First-principles data

Q: What does PET-OMAD-S (machine-learned potential) give for B2 RuGa (remark: without LO-TO splitting)?
A: The highest zone-center phonon frequency is 221 cm-1.

Task: estimate the r²SCAN result for MnFe5Pd2 (Pmmm) (+2% biaxial strain in the (001) plane).
Answer: lattice constant a 4.217 Å, lattice constant b 4.274 Å, lattice constant c 5.932 Å, density 8.496 g/cm³, mean distance to the nearest neighbour 2.561 Å and shortest distance from Fe to its first shell of neighbours 2.533 Å

Task: estimate the rigid-ion Morse (force field) result for NiO (Fm-3m) (+1.6% biaxial strain in the (001) plane) (remark: not the ground state).
Answer: volume 9 Å³/atom
As measured, unstrained NiO (Fm-3m) has a volume of 9.12 Å³/atom (diffraction).

Task: estimate the r²SCAN result for rubidium thallium indium chloride (RbTlIn2Cl4) (P2/m).
Answer: shear modulus (Hill average) 6.10 GPa, Young's modulus (Hill average) 16.67 GPa, Poisson's ratio (Hill average) 0.366, longitudinal speed of sound in a polycrystal 2.662 km/s and transverse speed of sound in a polycrystal 1.222 km/s

Task: estimate the rMS-RPBEl result for Ta5BSn3 (P63/mcm).
Answer: density of states within about 0.4 eV of the Fermi level 0.529 states/eV per atom

Task: estimate the r²SCAN result for the Zr-Ru-Ni-Bi compound Zr2RuNiBi2 (I-42d).
Answer: shear modulus (Hill average) 60.55 GPa, Young's modulus (Hill average) 156.7 GPa, elastic constant C11 221.2 GPa, elastic constant C12 79.55 GPa and elastic constant C13 79.67 GPa

Task: estimate the HSE result for the Co-Ru-Sn compound CoRu5Sn6 (C2/m).
Answer: volume 19 Å³/atom

Task: estimate the GGA-PBEsol result for Ti5Mg3 (Cmmm).
Answer: bulk modulus 82 GPa

Task: estimate the GGA-PBEsol result for hafnium cobalt palladium germanide (Hf2CoPd3Ge3) (Amm2) (in the Ti2CoPd3Ge3 lattice).
Answer: density of states within about 0.2 eV of the Fermi level 0.645 states/eV per atom, spin polarisation near the Fermi level -12.10 % and largest spin moment on one atom 0.769 μB

Task: estimate the GGA-PBEsol result for P2-NaCoO2.
Answer: bulk modulus 152 GPa

Task: estimate the MS0 result for the Mo-Ta-Nb compound MoTa2Nb4 (C2/m).
Answer: density of states within about 0.2 eV of the Fermi level 1.127 states/eV per atom

Task: estimate the MACE-MPA-0 (machine-learned potential) result for the Ag-Cu compound AgCu (P21/m).
Answer: formation energy 0.1 eV/atom

Task: estimate the HSE result for NaAlSTe (I212121).
Answer: calculated band gap 3.6 eV

Q: What does MGGAC give for silver zinc gallium selenide (AgZnGaSe3) (Cm) (+1.5% [010] uniaxial strain)?
A: The calculated smallest direct gap is 1.181 eV.

Task: estimate the GGA-PBEsol result for barium palladium phosphide (Ba2Pd3P3) (Immm).
Answer: volume 20 Å³/atom

Q: What does r²SCAN give for Ga (R-3m) (-1.5% biaxial strain in the (0001) plane)?
A: The volume is 21 Å³/atom.
In experiments on unstrained Ga (Cmcm), the volume is 18.68 Å³/atom (257 K, diffraction).